DFT-r2SCAN run on MgO [P3m1], +1.2% shear, axes [11̄00] and [112̄0] (remark: without LO-TO splitting) finished: maximum zone-center phonon frequency (no LO-TO splitting) = 685 cm-1; vs expt.: unstrained MgO (rocksalt, Fm-3m): highest zone-centre phonon 396 cm⁻¹ (single crystal, 300 K, infrared spectroscopic ellipsometry)
DFT-PBEsol run on Ca₂InSbO₆ [C2/m], (100) biaxial strain, ε = -1.6% (remark: without LO-TO splitting) finished: maximum zone-center phonon frequency (no LO-TO splitting) = 745 cm-1
PET-OMat-S (machine-learned potential) run on Ba₂Mg₂Sb₂O [P6₃/mmc] (remark: without LO-TO splitting) finished: maximum zone-center phonon frequency (no LO-TO splitting) = 601 cm-1
r²SCAN+rVV10 run on Ge₅S₂Se₆Te₂ [P3m1] (remark: without LO-TO splitting) finished: maximum zone-center phonon frequency (no LO-TO splitting) = 357 cm-1
PET-MAD-S 1.6 (machine-learned potential) run on TiPd₂ [I4/mmm], uniaxially strained by -2% along [001] (remark: without LO-TO splitting) finished: maximum zone-center phonon frequency (no LO-TO splitting) = 219 cm-1
PET-OMAD-S (machine-learned potential) run on Sn2CGe [R3m] (remark: without LO-TO splitting) finished: maximum zone-center phonon frequency (no LO-TO splitting) = 566 cm-1
PET-OMat-S (machine-learned potential) run on AlCoB [P4/nmm] (remark: without LO-TO splitting) finished: maximum zone-center phonon frequency (no LO-TO splitting) = 572 cm-1
DFT-r2SCAN run on Ga₂GeTe [I4̄2d], at 4 GPa (remark: without LO-TO splitting) finished: maximum zone-center phonon frequency (no LO-TO splitting) = 314 cm-1
GFN1-xTB (tight binding) run on InAl₂P₂As [P3m1] (remark: without LO-TO splitting) finished: maximum zone-center phonon frequency (no LO-TO splitting) = 377 cm-1
DFT-HSE06 run on TiTa₃Si₂ [Fmm2], +1.5% (001) biaxial strain, out-of-plane dimension fixed (remark: without LO-TO splitting) finished: maximum zone-center phonon frequency (no LO-TO splitting) = 414 cm-1
WC run on Ga₂AlBP₄ [P3m1] (remark: without LO-TO splitting) finished: maximum zone-center phonon frequency (no LO-TO splitting) = 685 cm-1
DFT-PBEsol run on In₅NP₂As₂ [R3m] (remark: without LO-TO splitting) finished: maximum zone-center phonon frequency (no LO-TO splitting) = 494 cm-1
DFT-PBEsol run on In2Al2NSb3 [P3m1] (remark: without LO-TO splitting) finished: maximum zone-center phonon frequency (no LO-TO splitting) = 506 cm-1
MACE-MPA-0 (machine-learned potential) run on ZnTaF₆ [P312] (remark: without LO-TO splitting) finished: maximum zone-center phonon frequency (no LO-TO splitting) = 417 cm-1
DFT-r2SCAN run on Ta₄AlGe [I422] (remark: without LO-TO splitting) finished: maximum zone-center phonon frequency (no LO-TO splitting) = 425 cm-1
DFT-r2SCAN run on HgZnSe₂ [Cm], at 4 GPa (remark: without LO-TO splitting) finished: maximum zone-center phonon frequency (no LO-TO splitting) = 239 cm-1
DFT-PBEsol run on Pt₂B [P6₃/mmc] (remark: without LO-TO splitting) finished: maximum zone-center phonon frequency (no LO-TO splitting) = 548 cm-1
DFT-PBEsol run on LaIrC₂ [Cmcm] (remark: without LO-TO splitting) finished: maximum zone-center phonon frequency (no LO-TO splitting) = 1292 cm-1
r²SCAN+D3(BJ) run on GeGaSbSe [P3m1] (remark: without LO-TO splitting) finished: maximum zone-center phonon frequency (no LO-TO splitting) = 299 cm-1
PET-OMat-S (machine-learned potential) run on InGaSb₂ [R3m] (remark: without LO-TO splitting) finished: maximum zone-center phonon frequency (no LO-TO splitting) = 200 cm-1
DFT-r2SCAN run on CsNaIn₂Br₄ [P2/m] (remark: without LO-TO splitting) finished: maximum zone-center phonon frequency (no LO-TO splitting) = 126 cm-1
DFT-PBEsol run on PdNi₂Sn₄ [R3̄m], at 16 GPa (remark: without LO-TO splitting) finished: maximum zone-center phonon frequency (no LO-TO splitting) = 274 cm-1
DFT-r2SCAN run on InGa4P4Sb [R3m], +6.75% shear strain between [11-20] and [1-100] (remark: without LO-TO splitting) finished: maximum zone-center phonon frequency (no LO-TO splitting) = 373 cm-1
DFT-r2SCAN run on β-Si₃N₄ [P6₃/m], uniaxially strained by -2.25% along [112̄0] (remark: without LO-TO splitting) finished: maximum zone-center phonon frequency (no LO-TO splitting) = 1080 cm-1; vs expt.: unstrained Si3N4 (beta, P63/m): highest zone-centre phonon 1045 cm⁻¹ (ceramic, 300 K, micro-Raman)